- tetragonal NbNaO3 (space group P4/mbm): r²SCAN average volume per atom 11.9 A^3/atom; vs lab value: NbNaO3 (Pbcm): volume = 11.88 Å³/atom (diffraction)
- Li4SiO4 (space group P-1): PBEsol average volume per atom 9.2 A^3/atom